Computed values

We ran r²SCAN+rVV10+SOC on Re3Ta (space group P4/nmm, #129) and found that its computed energy band gap is 0.00 eV.

We ran LC-ωPBE on ordered Cd0.75Zn0.25Se0.75Te0.25 (space group Pm, #6) and found that its computed energy band gap is 6.20 eV.

When ordered Si0.75Ge0.25O2 (space group P-4, #81) is calculated with HISS, the computed energy band gap is 8.29 eV.

We ran TASK on InAlO3 (space group R3m) and found that its computed energy band gap is 3.94 eV.

We ran rVV10 on Se6Sn2Zr (space group P-3m1, #164) (at the lattice parameters of ZrPt2Se6) and found that its computed energy band gap is 0.00 eV.

We ran HSE06 on Al3Ca3Ge2Zn (space group P-62m, #189) and found that its computed energy band gap is 0.00 eV.

We ran GGA-PBEsol on ZnTlAs3O6 (space group R3) and found that its computed energy band gap is 2.54 eV.

When Hf3O8Sn (space group I-42m, #121) is calculated with HSE06, the computed energy band gap is 5.59 eV.

When CoNi2Zn3 (space group P4/mmm, #123) is calculated with LDA, the computed energy band gap is 0.00 eV.

When AlPt6Ti (space group P4/mmm, #123) (at the lattice parameters of MgTiPt6) is calculated with r²SCAN+SOC, the computed energy band gap is 0.00 eV.

We ran GGA-PBEsol on YCuTe2O8 (space group P-1) and found that its computed energy band gap is 0.00 eV.

When ordered Cs0.5K0.25Rb0.25CaSb (space group I4mm, #107) (-1% uniaxial strain parallel to [100]) is calculated with vdW-DF-cx, the computed energy band gap is 1.61 eV.

We ran HSE06 on YCoIn2 (space group Cmcm) and found that its computed energy band gap is 0.00 eV.

We ran TPSS on AsBrSr2 (space group R-3m, #166) (+3.6% biaxial strain parallel to (0001)) and found that its computed energy band gap is 1.50 eV.

When ordered K0.5Li0.5BO2 (space group I-4, #82) is calculated with SOGGA, the computed energy band gap is 5.86 eV.

When Zr2CSi (space group P63/mmc) is calculated with revTPSS, the computed energy band gap is 0.00 eV.

We ran RS-DDH on CdLi2S4Sn (space group I-42m, #121) (+3% biaxial strain parallel to (001), zero out-of-plane strain) and found that its computed energy band gap is 3.24 eV. Experiment gives unstrained CdLi2S4Sn (Pmn21) a band gap of 3.26 eV (powder, diffuse reflectance).

We ran HSE06 on zinc-blende CdSe (space group F-43m) (-1.2% biaxial strain in the (110) plane) and found that its computed energy band gap is 1.49 eV. In experiments on unstrained CdSe (sphalerite, F-43m), the band gap is 1.7 eV (300 K, direct).

We ran DD-RSH-CAM on CdHfO3 (space group R-3) (on the lattice of MgHfO3) and found that its computed energy band gap is 6.55 eV.

We ran B1WC on O4PtSr2 (space group Cmmm, #65) (at the lattice parameters of Ca2PtO4) and found that its computed energy band gap is 2.32 eV.

We ran HSE06 on SSc2Se2 (space group Immm, #71) (at a pressure of 3 GPa) and found that its computed energy band gap is 1.07 eV.

We ran r²SCAN on Au2BaLaSn2 (space group C2/m, #12) (remark: doubtful: it relaxed to a cell whose proportions differ from the given one's by over 8%) and found that its computed energy band gap is 0.00 eV.

When Br6CsLiRbRh (space group P3m1, #156) (+1.5% biaxial strain parallel to (11-20)) is calculated with B3PW91, the computed energy band gap is 3.29 eV.

We ran LDA (VWN) on CoSn2 (space group I4/mcm, #140) and found that its computed energy band gap is 0.00 eV.